hexagonal La<sub>2</sub>O<sub>3</sub> by vdW-DF2, Reuss's bound, as under hydrostatic pressure → bulk elastic modulus 103 GPa [observed: bulk modulus 113 GPa (powder, high-pressure equation of state)]
cubic Laves phase CaAl<sub>2</sub> by PET-OMat, Reuss's bound at 300 K, on a structure that the potential relaxed and DFT didn't → bulk elastic modulus 50 GPa [observed: bulk modulus 47 GPa]
calcite-type CdCO<sub>3</sub> by PET-MAD, Reuss's bound at 300 K, on a structure that the potential relaxed and DFT didn't → bulk elastic modulus 93 GPa [observed: bulk modulus 97 GPa]
cubanite (CuFe2S3) (space group Pnma) by PET-OMat, Reuss's bound at 300 K, on a structure that the potential relaxed and DFT didn't → bulk elastic modulus 58 GPa [observed: bulk modulus 55 GPa (orthorhombic cubanite, single crystal, 300 K, single-crystal XRD compression)]